Computed values

- W5Ti4 in I4/mmm, ε = +3.6% along [100], all other strain components zero: r²SCAN electronic density of states near the Fermi level (within about 0.2 eV) 1.166 states/eV per atom, strain energy per atom 17.27 meV per atom, stress along the uniaxial loading direction (positive for tension) 9.290 GPa
- Np2KTe6 in Immm, (001) biaxial strain, ε = +3%: PBEsol a-axis length 4.330 Å, b-axis lattice constant 6.184 Å, cell parameter along the c axis 22.24 Å, density 7.132 g/cm³, mean nearest-neighbour distance 3.074 Å, d_min(Np–first shell) 3.068 Å
- Hf2Ir2Co2SnAl in P-4m2: PET-OMat-S (machine-learned potential) (remark: without LO-TO splitting) ω_max(Γ) 285 1/cm
- AlHf7N2 in Fm-3m: BEEF-vdW heat of formation -0.73 eV atom⁻¹
- Pt5PbGe in P4/mmm: HSE06 electronic density of states near the Fermi level (within about 0.2 eV) 0.106 states/eV per atom, modulus of rigidity (Hill average) 67.12 GPa, E_VRH 181.0 GPa, elastic stiffness constant C11 275.7 GPa, elastic stiffness constant C12 189.0 GPa, elastic stiffness constant C13 147.8 GPa
- Ge6SnTe8 in R-3, sheared by +2.25% between the [11-20] and [0001] axes: r²SCAN+rVV10 strain energy per atom 0.408 meV per atom, shear stress 0.194 GPa
- PbCu2AgSe4 in I-42m: PBEsol electronic density of states near the Fermi level (within about 0.2 eV) 0.504 states/eV per atom
- TaLiO2 in R3m: LDA elastic stiffness constant C33 287.6 GPa, elastic stiffness constant C44 38.21 GPa, Voigt-Reuss-Hill Poisson ratio ν_VRH 0.266
- Zr4N4BrClI2 in Aem2: SOGGA (remark: doubtful: it includes the strain energy of another functional's geometry) heat of formation -1.71 eV atom⁻¹
- TiLa5Se4 in I4/m: PET-OMat-S (machine-learned potential) lowest zone-centre optic mode frequency (negative when imaginary) 44.15 1/cm
- Sc4ZrAg in P4/mmm, +2.4% biaxial strain in the (001) plane: LDA electronic density of states near the Fermi level (within about 0.2 eV) 1.577 states/eV per atom
- α-MoO3 in Pnma: HSE06 theoretical Eg (direct) 4.173 eV; vs lab value: MoO3 (orthorhombic alpha-MoO3, Pnma): smallest direct gap 3.2 eV (nanostructure, diffuse reflectance spectroscopy)